With HSE06@PBE, we obtain for SnSi5C6 in P3m1 a computed smallest valence-to-conduction band gap at the same k-point of 3.538 eV.

Calculations on PbSi4C5 in P3m1 with PBE+D3 (remark: doubtful: the gap is so narrow that the bands may be crossed or inverted) yield a computed smallest valence-to-conduction band gap at the same k-point of 1.297 eV.

With HSE, we obtain for TiSi3O8 in Immm a computed smallest valence-to-conduction band gap at the same k-point of 3.594 eV.

With GGA-PBEsol, we obtain for Ge3SiO8 in R-3 a computed smallest valence-to-conduction band gap at the same k-point of 1.606 eV.

With GGA-PBEsol, we obtain for WSTe in R3m a computed smallest valence-to-conduction band gap at the same k-point of 1.649 eV.

With PBE0, we obtain for Zn2SSe in P3m1 a computed smallest valence-to-conduction band gap at the same k-point of 3.195 eV.

With LDA, we obtain for a sheet of GeS a computed smallest valence-to-conduction band gap at the same k-point of 1.367 eV.

Experiment gives unstrained Ta2O5 (Amm2) a band gap of 4.0 eV (powder, diffuse reflectance). With rev-vdW-DF2, we obtain for tantalum pentoxide in Cmmm (+1% biaxial strain in the (001) plane, other dimensions held) a computed smallest valence-to-conduction band gap at the same k-point of 2.892 eV.

With PBE0@PBE, we obtain for Mg2SnSiN4 in C2 a computed smallest valence-to-conduction band gap at the same k-point of 4.213 eV.

Calculations on InAlS3 in P6_3/mmc (+1% uniaxial strain along [11-20], other dimensions held) with HSE06@PBE yield a computed smallest valence-to-conduction band gap at the same k-point of 2.130 eV.

With vdW-DF-cx, we obtain for In3Sc2N5 in R-3m (on the lattice of Lu3Sc2N5) a computed smallest valence-to-conduction band gap at the same k-point of 1.167 eV.

With HSE06@PBE, we obtain for BeCd2HgSe4 in Pm a computed smallest valence-to-conduction band gap at the same k-point of 1.251 eV.

With GW (G0W0@LDA), we obtain for molybdenum sulfide selenide in P-3m1 a computed smallest valence-to-conduction band gap at the same k-point of 1.989 eV.

When unstrained ZnSe0.5Te0.5 (alloy, F-43m) is measured, the band gap is 2.12 eV. With rSCAN, we obtain for Zn2SeTe in P-4m2 (+1% uniaxial strain along [110]) a computed smallest valence-to-conduction band gap at the same k-point of 1.320 eV.

With HSE06@PBE, we obtain for CdZnSn2O6 in R3 a computed smallest valence-to-conduction band gap at the same k-point of 2.981 eV.

Calculations on SiGeO4 in Cmmm (+3% uniaxial strain along [001]) with HSE06@PBE yield a computed smallest valence-to-conduction band gap at the same k-point of 4.290 eV.

Calculations on CaCdF4 in P4/mmm (-1.6% biaxial strain in the (100) plane) with HSE yield a computed smallest valence-to-conduction band gap at the same k-point of 6.430 eV.

With RPBE, we obtain for HfZrGe2O8 in Cm a computed smallest valence-to-conduction band gap at the same k-point of 3.252 eV.

Calculations on sodium metathioborate in R3m with GGA-PBE yield a computed smallest valence-to-conduction band gap at the same k-point of 0.574 eV.

Calculations on ScBiO3 in Cc (-3.6% biaxial strain in the (100) plane, other dimensions held) with GGA-PBEsol yield a computed smallest valence-to-conduction band gap at the same k-point of 2.433 eV.

Calculations on a two-dimensional crystal of Zr2Se3S (-1.5% biaxial strain in its plane) with GFN1-xTB (tight binding) yield a computed smallest valence-to-conduction band gap at the same k-point of 0.672 eV.

Calculations on RbLuTi2O6 in Amm2 (on the lattice of KLuTi2O6) with HSE yield a computed smallest valence-to-conduction band gap at the same k-point of 4.425 eV.

Calculations on SnSi4 in Cm (+2.4% biaxial strain in the (001) plane) with GGA-PBEsol (remark: doubtful: the gap is so narrow that the bands may be crossed or inverted) yield a computed smallest valence-to-conduction band gap at the same k-point of 0.048 eV.

With PBE0, we obtain for ScInAlN3 in P3m1 a computed smallest valence-to-conduction band gap at the same k-point of 4.265 eV.

Calculations on BaSc2SnO6 in R32 (at 8 GPa) with r²SCAN yield a computed smallest valence-to-conduction band gap at the same k-point of 1.784 eV.

Calculations on La2ScAlO6 in P4/mmm with GGA-PBEsol yield a computed smallest valence-to-conduction band gap at the same k-point of 2.853 eV.

Calculations on Zr3GeO8 in Amm2 (on the lattice of Zr3HfO8) with GGA-PBE yield a computed smallest valence-to-conduction band gap at the same k-point of 2.231 eV.

In experiments on unstrained InGaO3 (β-Ga2O3 type, C2/m), the band gap is 3.3 eV (approximate). Calculations on InGaO3 in R32 (-1.5% biaxial strain in the (10-10) plane) with GLLB-SC yield a computed smallest valence-to-conduction band gap at the same k-point of 3.399 eV.

Calculations on cubic cesium lead iodide with B3PW91 yield a computed smallest valence-to-conduction band gap at the same k-point of 1.901 eV.

Calculations on SiGe3 in P-4m2 (-2% biaxial strain in the (001) plane) with HSE yield a computed smallest valence-to-conduction band gap at the same k-point of 1.316 eV.

When unstrained GeO2 (rutile, P42/mnm) is measured, the band gap is 4.68 eV. Calculations on GeO2 in C2/c (+0.5% biaxial strain in the (001) plane) with HSE06@PBE yield a computed smallest valence-to-conduction band gap at the same k-point of 5.522 eV.

Experimentally, unstrained HfO2 (phase not stated) has a smallest direct gap of 5.9 eV. Calculations on ferroelectric orthorhombic hafnium oxide (+2% uniaxial strain along [100]) with GW (G0W0@PBE) yield a computed smallest valence-to-conduction band gap at the same k-point of 6.247 eV.